Q: What does r2SCAN give for V3Cu2 [I4/mmm]?
A: The volume is 13 Å³ per atom.

Q: What does a hydrogen-like model (on r2SCAN+rVV10's band mass) give for N(Te) in BiAsTe3 [P2_1/m, #11] (remark: a hydrogen-like estimate)?
A: The defect's deepest level, from the nearer band edge is 0.00 eV and the N's acceptor level above the valence-band top is 0.00 eV.

Q: What does r2SCAN+U give for Ba16Co15CrO48 [P-1] (remark: the magnetic order is undecided)?
A: The largest atomic moment is 1.59 μB, the magnetisation is 0.01 T and the lead of parallel spins over the best other order is -8 meV per magnetic atom.

Task: estimate the r2SCAN result for the (20-1) facet of Nb3WMo [C2/m, #12].
Answer: adsorption energy of whole H2 in r2SCAN -0.30 eV

Task: estimate the r2SCAN result for MgAl6O10 [Cm, #8].
Answer: depth of the self-trapped electron's level 1.98 eV and electron self-trapping energy 0.12 eV

Task: estimate the r2SCAN result for a dilute Nb dopant in ScHf5N4 [C2/m, #12].
Answer: heat of solution of Nb 0.48 eV, heat of solution of Nb at saturation 0.48 eV and change of volume by one atom of Nb -2.8 Å³

Q: What does r2SCAN+rVV10 give for TlAgSe [Pnma, #62]?
A: The volume is 24 Å³ per atom.
In experiments on it, the volume is 25.11 Å³/atom (diffraction).

Task: estimate the r2SCAN result for BaPdSn3 [I4mm, #107].
Answer: adsorption energy of H by r2SCAN 0.105 eV and adsorption energy of CO by r2SCAN -0.96 eV